Experiment gives bulk BN (h-BN, P63/mmc) a band gap of 6.1 eV. non-SCC DFTB+LJ (tight binding) gives the (11-20) surface of w-BN [P63mc] (6.4 Å film) a computed energy band gap of 4.47 eV.

r²SCAN predicts that Pt3 Si4 Zr1 [Pm, #6] has a N(E) within ~0.4 eV of EF of 0.420 states/eV per atom.

In the lab, SiC (F-43m) shows a band gap of 2.36 eV (3C, 298 K). r2SCAN+D3(BJ) gives 3C-silicon carbide [F-43m, #216] a computed maximum gap around the Fermi energy of 1.744 eV and a computed ε(lowest unoccupied) − ε(highest occupied) of 1.744 eV.

HSE06@PBE gives a two-dimensional (2D) nanosheet of Hf1 O3 Sn1 [R-3, #148] (layer number N = 1) a valence band maximum below the vacuum level of 6.21 eV.

r2SCAN+rVV10 gives a two-dimensional (2D) nanosheet of Hf2 S1 Se1 Te2 [Cm, #8] (N = 4 layers) (remark: doubtful) a work function of 4.91 eV.

HSE06@PBE predicts that the strontium fluoride (010) surface [Pnma, #62] (d_slab = 3.8 Å) has a computed energy band gap of 8.89 eV.

r2SCAN+rVV10 gives a neutral Cr vacancy (6-fold site) in Cr2F5 [C2/c] (28-atom cell, Cr-rich) (remark: doubtful: it includes the strain energy of another functional's geometry) a formation energy of 3.63 eV.

PBE predicts that the B2 Co1 Fe1 (100) surface [Pmn21, #31] (d_slab = 7.5 Å) has a computed energy band gap of 0.00 eV.

PBEsol predicts that Hf3 O8 Ti1 [I-42m, #121] has a maximum zone-centre phonon frequency ω_max of the modelled cell of 737.6 cm-1.

PET-MAD-S 1.6 (machine-learned potential) predicts that C3 Hf2 N1 Zr2 [R-3m, #166] has a minimum optical phonon frequency ω_min at the Γ point (imaginary modes negative) of 80.47 cm-1.

LDA predicts that the Ir1 Sn2 (111) surface [Fm-3m, #225] (d_slab = 7.3 Å) has a work function of 4.51 eV.

PBE gives the WC-type molybdenum phosphide (11-20) surface (d_slab = 14.6 Å) a specific surface energy of 2.40 J/m².

PET-OMat-S (machine-learned potential) predicts that the D022 VPt3 (100) surface [I4/mmm, #139] (d_slab = 7.7 Å) has a specific surface energy of 2.20 J/m².

HSE06@PBE predicts that the point defect Cd(Mg) in Ge1 Mg1 O6 Sn1 Zn1 [R3, #146] (substitution level 1/4) has a computed maximum gap around the Fermi energy of 3.804 eV and a computed ε(lowest unoccupied) − ε(highest occupied) of 3.804 eV.

Measurements on WS2 (R3m) find a band gap of 2.56 eV (film, 1 layer, UPS and inverse photoemission). PBEsol predicts that a two-dimensional (2D) nanosheet of 3R-tungsten disulfide (N = 3 layers) has a computed energy band gap of 1.10 eV.

MACE-MPA-0 (machine-learned potential) gives the hexagonal vanadium diboride (11-20) surface (d_slab = 7.5 Å) a specific surface energy of 3.38 J/m².

LDA gives Ge3 N8 Si2 Sn1 [Pm, #6] a computed maximum gap around the Fermi energy of 2.122 eV and a computed ε(lowest unoccupied) − ε(highest occupied) of 2.122 eV.

WC predicts that a sheet of InGa5Se3Te2S (remark: doubtful) has a valence band maximum below the vacuum level of 5.41 eV.

PBE predicts that the thortveitite-type cadmium pyroarsenate (110) surface [C2/m, #12] (d_slab = 16.7 Å) has a specific surface energy of 0.35 J/m².

PBEsol predicts that the (001) surface of Ca2VN3 [C2/c] (17.2 Å film) has an average nearest-neighbor distance of 1.972 Å, a z_max − z_min of the slab's atomic positions of 16.22 Å and a minimum distance between any two atoms of 1.704 Å.

rev-vdW-DF2 predicts that the point defect Te(Se) in glaserite-type K3NaSe2O8 [P-3m1, #164] (substitution level 1/6) has a computed maximum gap around the Fermi energy of 3.553 eV and a computed ε(lowest unoccupied) − ε(highest occupied) of 3.553 eV.

PBE+D3(BJ) predicts that TaNbW2S8 [Imm2] has a cell length a of 3.224 Å, a lattice parameter b of 24.02 Å and a lattice parameter c of 5.591 Å.

PBEsol gives Al3 Ga2 Sb5 [C2, #5] a mean atomic volume of 29.0 Å³ per atom.

LDA (VWN) gives the B1 potassium hydride (110) surface (d_slab = 15.9 Å) a computed energy band gap of 2.46 eV.